Simulation summary

| formula | symmetry | functional | result | observed |
|---|---|---|---|---|
| CaCuSr | P21/m | r²SCAN | net magnetic moment μ 0.00 Bohr magnetons per atom | - |
| O2SnTh2 | I4/mmm | GGA-PBE | formation energy per atom -2.52 eV atom⁻¹ | - |
| Al4TaTi3 | I4/mmm | GGA-PBE | volume per atom 16.3 Å^3/atom | - |
| PPdS | Cmc21 | HSE06 | calculated minimum direct band gap 1.68 eV | PPdS (Pbcn): band gap = 1.4 eV (single crystal, 300 to 450 K, thermal gap, twice the activation energy, resistivity vs temperature) |
| W9H11 | R-3m | r²SCAN | volume per atom 8.3 Å^3/atom | - |
| B2BeC2 | P-4m2 | GGA-PBE | modulus of rigidity 294 GPa; modulus of elasticity in tension 653 GPa | - |
| high-temperature O5V3 | C2/c | r²SCAN+U | formation energy per atom -2.50 eV atom⁻¹ | O5V3 (P2/c): formation enthalpy = -465 kcal/mol (298 K) |
| La2SnTe3 | P-4m2 | HSE06 with spin-orbit coupling | HSE06 band gap reduction due to spin-orbit coupling 0.10 eV | - |
| Cs2F6Hf | P-3m1 | DD-r²SCANH with spin-orbit coupling | calculated energy band gap 12.78 eV | - |
| Ag3CsSe2 | C2/m | r²SCAN+rVV10 | volume per atom 25.6 Å^3/atom | volume = 26.02 Å³/atom (diffraction) |
| Cu2GeMnS4 | Pmn21 | r²SCAN+rVV10 | maximum on-site magnetic moment 4.14 μB; Js 0.00 T | ordered moment = 4.3 μB (for Mn, neutron diffraction) |
| stephanite (Ag5S4Sb) | - | r²SCAN | crystal density 6.17 g/cm³; decomposition energy (negative if stable) 8 meV/atom; atomisation energy per atom 3.05 eV atom⁻¹ | density = 6.25 g/cm³ (stephanite, orthorhombic) |